Simulation summary

Calculations on orthorhombic CaZrO3 in Pnma with r2SCAN yield a cell volume per atom of 12.9 Å^3/atom. In experiments on CaZrO3 (Pnma), the volume is 12.87 Å³/atom (diffraction). Calculations on Ba<sub>2</sub>Cu<sub>2</sub>VF<sub>12</sub> in P-1 with r2SCAN+U yield a cell volume per atom of 13.5 Å^3/atom. With r2SCAN, we obtain for Th<sub>3</sub>NiSi<sub>2</sub> in Pnma a cell volume per atom of 23.4 Å^3/atom. With r2SCAN, we obtain for Mn<sub>5</sub>Co<sub>6</sub>Si in Immm a cell volume per atom of 11.3 Å^3/atom. With r2SCAN, we obtain for Co<sub>2</sub>Al<sub>3</sub> in P-3m1 a cell volume per atom of 13.4 Å^3/atom. Calculations on GaMoF6 in R-3 with r2SCAN+U yield a cell volume per atom of 12.7 Å^3/atom. With r2SCAN, we obtain for full-Heusler Co<sub>2</sub>MnGa a cell volume per atom of 11.4 Å^3/atom. Calculations on NaC<sub>2</sub>H<sub>3</sub>N<sub>4</sub>·2H<sub>2</sub>O in P-1 with r2SCAN+rVV10 yield a cell volume per atom of 8.9 Å^3/atom.